First-principles data

r2SCAN predicts that r-TiAl$_2$ has a rigidity modulus of 90 GPa and an elastic modulus of 215 GPa.
r2SCAN gives Ru$_2$HfGe in Fm-3m, #225 an atomic volume of 15.0 A^3/atom.
r2SCAN gives TaRuGe in F-43m an atomic volume of 17.6 A^3/atom.
r2SCAN+D4 gives Y2CdSeS3 in R-3m a mass per unit volume of 4.25 g/cm3 and a decomposition energy (negative if stable) of 31 meV/atom.
HSE06 gives Sb2O3 in Iba2 a calculated bandgap energy of 2.99 eV. As measured, Sb2O3 (Fd-3m) has an optical gap of 4.0 eV (roughly, for indirect transitions, at an unstated temperature, by optical measurements).
r2SCAN+rVV10 predicts that Mn$_2$Fe$_6$O$_{11}$ in P2, #3 has a mass per unit volume of 5.26 g/cm3, a decomposition energy (negative if stable) of 93 meV/atom and a cohesive energy (E$_{coh}$) of 5.28 eV/atom.
r2SCAN+U predicts that RaLaCoMnO$_6$ in P-1, #2 has a mass per unit volume of 7.60 g/cm3 and a decomposition energy (negative if stable) of 37 meV/atom.
r2SCAN+D3 gives Mg(OH)$_2$·H$_2$O in Cc, #9 an atomic volume of 7.1 A^3/atom.
HSEsol gives KInTe2 in I-4m2 a net spin moment of 0.00 Bohr magnetons per atom.
HSE06 gives Sm$_{30}$O$_{44}$(O$_2$) in C2/m, #12 (remark: 4f levels left out) a calculated minimum vertical gap between the valence and conduction bands of 5.01 eV.
r2SCAN gives Pt$_2$B in Cmc2$_1$, #36 (spin polarization neglected) an atomic volume of 13.3 A^3/atom.
r2SCAN+U predicts that CuNi(TeO$_3$)$_2$ in P2$_1$/c, #14 has a calculated minimum vertical gap between the valence and conduction bands of 1.35 eV.